We ran DFT (PBEsol) on FeNi3 (P4/mmm) (remark: not the ground state) and found that its volume is 10.6 Å3/atom. Experimentally, FeNi3 (Pm-3m) has a volume of 11.14 Å³/atom (diffraction). When PtS (P42/m) (biaxially strained by -1.5% in the (001) plane) is calculated with HISS+SOC, the calculated minimum direct band gap is 1.902 eV, the strain-induced change in total energy is 6.995 meV/atom and the average of the two in-plane principal stresses (tension taken as positive) is -4.472 GPa. As measured, unstrained PtS (tetragonal, B17, P42/mmc) has an optical gap of 0.8 eV (polycrystal). We ran SCAN on SnO2 (P-3m1) and found that its calculated energy gap is 2.58 eV. Measurements on SnO2 (P42/mnm) find a band gap of 3.6 eV (n-type). We ran r2SCAN meta-GGA on V7Pt (Im-3m) and found that its electronic DOS in a window of about ±0.2 eV centered on the Fermi energy is 0.928 states/eV per atom. We ran optB88-vdW on BaNiF6 (R-3m) (+2% [1-100] uniaxial strain) and found that its volume is 13.8 Å3/atom. We ran DFT (PBEsol) on YZrN2 (P4/mmm) and found that its resistivity ρ at 300 K is 15.7 uOhm cm. When Ba2CoO3 (Immm) is calculated with DFT (PBEsol), the magnetic moment per atom is 0.26 μB per atom. We ran DFT (PBEsol) on CdMg2S2Se (R3m) and found that its hole eff. mass (directional harmonic avg.) is 0.413 m₀, its G_VRH is 16.45 GPa, its Young's modulus E in the Hill approximation is 44.84 GPa, its elastic modulus C11 is 78.97 GPa and its elastic modulus C12 is 45.97 GPa. We ran HSE06+D3(BJ) on Al4S4TeSe (Cm) and found that its calculated minimum direct band gap is 1.768 eV. When SrTl (Pm-3m) is calculated with DFT-LDA, the volume is 30.9 Å3/atom. Experiment gives SrTl (Pm-3m) a volume of 32.58 Å³/atom (diffraction). When PdSnS4 (C2/m) is calculated with r2SCAN+D3(BJ), the volume is 20.5 Å3/atom. We ran BLYP on WRuNi2 (Cmmm) and found that its electronic DOS in a window of about ±0.4 eV centered on the Fermi energy is 0.765 states/eV per atom. When rock-salt SnTe (Fm-3m) (biaxially strained by -1% in the (111) plane) is calculated with DFT (PBEsol) (remark: doubtful: the k-mesh, or the interpolation on it, may be too coarse; without LO-TO splitting), the maximum zone-center phonon frequency (no LO-TO splitting) is 40 cm-1. Measurements on unstrained SnTe (rock salt, Fm-3m) find a zone-centre TO phonon of 3.2 meV (4 K). We ran optB88-vdW on NaHTe (P21/m) (remark: without LO-TO splitting) and found that its maximum zone-center phonon frequency (no LO-TO splitting) is 1945 cm-1. When Fr2Ga2Sb2O (C2/m) is calculated with r2SCAN+D3(BJ), the lowest optical phonon frequency at Γ (imaginary shown as negative) is 38.50 cm-1. When tetragonal SiS2 (I-42d) (-0.5% [100] uniaxial strain) is calculated with r2SCAN meta-GGA, the calculated energy gap is 3.52 eV. We ran r2SCAN meta-GGA on AgHgInSe3 (Cm) and found that its lowest optical phonon frequency at Γ (imaginary shown as negative) is 17.61 cm-1. When CdZn3Te4 (P3m1) is calculated with PET-MAD-S 1.6 (machine-learned potential), the volume is 30.1 Å3/atom. We ran HSE12s+SOC on LuSi (Cmcm) (keeping the ScSi lattice) and found that its electronic DOS in a window of about ±0.2 eV centered on the Fermi energy is 0.358 states/eV per atom and its average electron speed at the Fermi level is 6.099 10⁵ m/s. When LuScTe2BrCl (Pmm2) (biaxially strained by -3% in the (001) plane) is calculated with r2SCAN+D3(BJ) (remark: without LO-TO splitting), the maximum zone-center phonon frequency (no LO-TO splitting) is 289 cm-1. When Cd2HgS2Se (Cm) is calculated with Stillinger-Weber (force field), the volume is 25.9 Å3/atom. When TaFePtPd (I-4m2) (biaxially strained by +1% in the (001) plane) is calculated with DFT (PBEsol), the electronic DOS in a window of about ±0.2 eV centered on the Fermi energy is 1.085 states/eV per atom, the average electron speed at the Fermi level is 2.540 10⁵ m/s, the DOS spin polarization near E_F is -67.43 %, the largest on-site spin moment is 2.022 Bohr magnetons, the strain-induced change in total energy is 2.409 meV/atom and the average of the two in-plane principal stresses (tension taken as positive) is 2.793 GPa. We ran HSE06+BSE on NaMg2AlS4 (I-42m) (biaxially strained by +1.2% in the (100) plane) and found that its refractive index at 589 nm including excitonic effects is 2.245. When Zr3TaC4 (Cmmm) is calculated with r2SCAN meta-GGA, the resistivity ρ at 300 K is 16.6 uOhm cm.